compound & space group & functional & formation energy per atom [eV/atom] & experiment \\
\hline
rock-salt GaN & Fm-3m & WC & -0.32 & GaN (P63mc): formation enthalpy -100 kJ/mol, or -0.54 eV/atom \\